Crystal & Symmetry & System & Theory & Remark & Theoretical bandgap energy [eV] & measured \\
\hline
PtHg7 & Fm-3m & - & vdW-DF-cx & - & 0.0 & - \\
rhombohedral C4Si & R3m, no. 160 & - & GFN1-xTB (tight binding) & - & 2.8 & - \\
monoclinic C4Se6 & P2_1/c, no. 14 & - & HSE06+D3(BJ) & - & 1.8 & - \\
monoclinic Si2PN3 & P2_1, no. 4 & constrained to the Ge2PN3 lattice & evGW0@r2SCAN & - & 2.7 & - \\
cubic SnSiO4 & F-43m, no. 216 & - & LDA & - & 3.0 & - \\
orthorhombic Al4B3P7 & Imm2, no. 44 & - & HSE06 & - & 1.5 & - \\
laitakarite (Bi4Se3) & R-3m & - & HSE06+D3(BJ) & - & 0.0 & - \\
Nb2NiBi & P21/m & - & HISS & - & 0.0 & - \\
trigonal VMo3Se5Te3 & P3m1, no. 156 & - & r2SCAN+rVV10 & - & 0.0 & - \\
tetragonal YbPd2Pt & P4/mmm, no. 123 & (001)-plane biaxial strain: -0.8% & PBEsol & 4f levels left out & 0.0 & - \\
orthorhombic Lu2S2Te & Immm, no. 71 & constrained to the Y2S2Te lattice & LDA & - & 1.6 & - \\
tetragonal Zr3RuZn2 & I4/mmm, no. 139 & ordered I4/mmm structure with 67% unlike-atom pairs & PBEsol & - & 0.0 & - \\
tetragonal Ni7Ga & I4/mmm, no. 139 & constrained to the Fe7Ga lattice & HSEsol & - & 0.0 & - \\
SrCu4Ge3 & P4/mmm & - & PBEsol+D3(BJ) & - & 0.0 & - \\
rhombohedral SrSnZr2O6 & R3, no. 146 & - & DD-r2SCANH & - & 4.8 & - \\
3R-Ta2CS2 & R-3m & - & LDA & - & 0.0 & - \\
orthorhombic Cs2PbClI3 & Immm, no. 71 & - & PBEsol & - & 1.8 & - \\
tetragonal Mn3Pt & P-4m2, no. 115 & uniaxially strained by +0.8% along [100] & r2SCAN & - & 0.0 & unstrained Mn3Pt (cubic L1_2, Pm-3m): band gap 0 eV (metallic, no gap) \\
hexagonal Zr2GaC & P6_3/mmc, no. 194 & - & MS-PBEl & - & 0.0 & - \\
tetragonal MnCu3Al2 & P4/mmm, no. 123 & - & PBEsol+SOC & not the ground state & 0.0 & - \\
trigonal Cs2SO3 & P-3m1, no. 164 & - & evGW@r2SCAN & - & 7.5 & - \\
AlB2-type TaB2 & P6/mmm & - & HSE12s & - & 0.0 & band gap 0 eV (metallic, no gap) \\
rhombohedral PtNi2In4 & R-3m, no. 166 & uniaxially strained by +3% along [0001] & AM05 & - & 0.0 & - \\
triclinic SrCaTi4O10 & P1, no. 1 & constrained to the SrCaGe4O10 lattice & r2SCAN & - & 3.3 & - \\